{"formula": "monoclinic SrWO4 (strontium tungstate)", "sg": "P2/c", "xc": "HSE06+BSE", "binding energy of the lowest zero-momentum exciton [eV]": 1.616, "energy of the first bright exciton [eV]": 3.553, "refractive index at λ = 589 nm from the Bethe–Salpeter equation": 2.043, "measured": "SrWO4 (scheelite, I41/a): refractive index = 1.8853 (single crystal, at 589.3 nm, along c, minimum deviation prism)"}
{"formula": "WCu5", "sg": "R32", "xc": "DFT (LDA)", "mean density of states in a window of roughly ±0.2 eV centred on EF [states/eV per atom]": 0.899, "maximum local spin moment [μ_B]": 0.000}
{"formula": "tetragonal lanthanum yttrium phosphide LaYP2", "sg": "P4/mmm", "xc": "DFT (LDA)", "calculated energy band gap [eV]": 0.00}
{"formula": "BaO", "sg": "F-43m", "xc": "hybrid DFT (HSE06)", "remark": "doubtful: it includes the strain energy of another functional's geometry", "total energy with respect to the P63mc structure [meV/atom]": -22.81}
{"formula": "TiFeNiAl", "sg": "F-43m", "case": "+4.5% biaxial strain in the (001) plane", "xc": "PET-OMat-S (machine-learned potential)", "wavenumber of the lowest-lying optical phonon at the Brillouin zone centre (negative if imaginary) [cm-1]": 176.3}
{"formula": "tetragonal intermetallic TiCo2Al2", "sg": "I4/mmm", "case": "at 4 GPa", "xc": "DFT (r2SCAN)", "remark": "doubtful", "wavenumber of the lowest-lying optical phonon at the Brillouin zone centre (negative if imaginary) [cm-1]": 172.6}
{"formula": "TiRu7", "sg": "Fmm2", "xc": "DFT (LDA)", "mean density of states in a window of roughly ±0.2 eV centred on EF [states/eV per atom]": 0.915}
{"formula": "Hf3CN", "sg": "R3m", "xc": "r2SCAN+D3(BJ)-ATM", "volume per atom [Å³/atom]": 14.3}
{"formula": "β-ZrSi", "sg": "Cmcm", "xc": "MACE-MPA-0 (machine-learned potential)", "wavenumber of the lowest-lying optical phonon at the Brillouin zone centre (negative if imaginary) [cm-1]": 130.7}
{"formula": "tetragonal intermetallic NiAuIn4", "sg": "P4/mmm", "xc": "DFT (LDA)", "remark": "doubtful", "mean density of states in a window of roughly ±0.4 eV centred on EF [states/eV per atom]": 0.390}
{"formula": "trigonal InGa2AsSb2", "sg": "P3m1", "case": "-4.5% biaxial strain in the (10-10) plane", "xc": "MACE-MPA-0 (machine-learned potential)", "volume per atom [Å³/atom]": 28.4}
{"formula": "tetragonal cadmium tin selenide Cd4SnSe5", "sg": "I4/mmm", "xc": "hybrid DFT (HSE06)", "mean density of states in a window of roughly ±0.2 eV centred on EF [states/eV per atom]": 0.085}
{"formula": "Ta2NbWRu2", "sg": "Cmmm", "case": "at 15 GPa", "xc": "hybrid DFT (HSE06)", "wavenumber of the lowest-lying optical phonon at the Brillouin zone centre (negative if imaginary) [cm-1]": 111.8}
{"formula": "BaTl2S4", "sg": "Cccm", "xc": "DFT (PBEsol)", "transverse sound velocity vt of the polycrystalline aggregate [km s⁻¹]": 1.615, "Debye temperature ΘD from the average sound velocity [K]": 176.7}
{"formula": "rhombohedral intermetallic MnFe2Ni", "sg": "R-3m", "xc": "DFT (PBEsol)", "remark": "doubtful", "ΔEf [eV atom⁻¹]": 0.02}
{"formula": "rhombohedral LaScO3 (lanthanum scandate)", "sg": "R-3", "xc": "hybrid DFT (HSE06)", "calculated energy band gap [eV]": 5.52, "measured": "LaScO3 (Pnma): band gap = 6.0 eV (onset of optical conductivity)"}
{"formula": "cubic intermetallic Mg4LaY", "sg": "F-43m", "case": "-3% biaxial strain in the (110) plane", "xc": "hybrid DFT (HSE06)", "calculated energy band gap [eV]": 0.00}
{"formula": "tetragonal intermetallic Au4Sn", "sg": "I4/m", "xc": "DFT (r2SCAN)", "ΔEf [eV atom⁻¹]": 0.00}
{"formula": "Lu2RuNi3", "sg": "R-3m", "xc": "DFT (PBEsol)", "mean density of states in a window of roughly ±0.2 eV centred on EF [states/eV per atom]": 0.936}
{"formula": "orthorhombic hafnium aluminum nitride Hf2AlN3", "sg": "Immm", "xc": "HISS", "mean density of states in a window of roughly ±0.2 eV centred on EF [states/eV per atom]": 0.185}
{"formula": "ZnSiAs2", "sg": "R3m", "case": "+1% biaxial strain in the (11-20) plane", "xc": "SCAN", "mean density of states in a window of roughly ±0.2 eV centred on EF [states/eV per atom]": 0.113}
{"formula": "orthorhombic intermetallic Mo2PtRh", "sg": "Cmmm", "xc": "DFT (LDA)", "ΔEf [eV atom⁻¹]": -0.27}
{"formula": "orthorhombic intermetallic Mo2Pd5Ir", "sg": "Amm2", "xc": "r2SCAN+SOC", "mean density of states in a window of roughly ±0.2 eV centred on EF [states/eV per atom]": 0.725}
{"formula": "trigonal sodium tin phosphide NaSnP", "sg": "P3m1", "xc": "ωB97X", "calculated energy band gap [eV]": 5.35, "measured": "NaSnP (P63mc): band gap = 0.95 eV (powder, diffuse reflectance)"}
{"formula": "Mo2S2SeTe", "sg": "Cm", "case": "+2% biaxial strain in the (100) plane", "xc": "r2SCAN+D3(BJ)", "distance from S to its farthest first-shell neighbor [Å]": 2.437, "out-of-plane strain normal to (100) [%]": -1.211}
{"formula": "monoclinic SnGe2Si2", "sg": "Cm", "xc": "DFT (PBEsol)", "calculated energy band gap [eV]": 0.00}
{"formula": "trigonal Ti4S5Te3", "sg": "P3m1", "case": "+2.4% uniaxial strain along [11-20], other dimensions held", "xc": "r2SCAN+D3(BJ)", "⟨dNN⟩ [Å]": 2.529, "shortest bond length from Te to its first coordination sphere [Å]": 2.723, "distance from Te to its farthest first-shell neighbor [Å]": 2.794}
{"formula": "monoclinic In4Al2AsPSb4", "sg": "C2", "case": "at 1 GPa", "xc": "r2SCAN+rVV10", "calculated energy band gap [eV]": 0.49}
{"formula": "orthorhombic In5PSb4", "sg": "Imm2", "xc": "PET-MAD-S 1.6 (machine-learned potential)", "volume per atom [Å³/atom]": 32.9}
{"formula": "rutile GeO2", "sg": "P42/mnm", "xc": "hybrid DFT (HSE06)", "remark": "doubtful: two programs disagree under PBEsol", "calculated energy band gap [eV]": 3.82, "measured": "band gap = 4.68 eV (rutile)"}
{"formula": "tetragonal CsKRb2Mg4Bi4", "sg": "I4mm", "xc": "PET-OMat-S (machine-learned potential)", "remark": "without LO-TO splitting", "ω_max(Γ) [cm-1]": 229}
{"formula": "orthorhombic intermetallic HfCoCuAl", "sg": "Pmm2", "xc": "PET-OMat-S (machine-learned potential)", "wavenumber of the lowest-lying optical phonon at the Brillouin zone centre (negative if imaginary) [cm-1]": 88.58}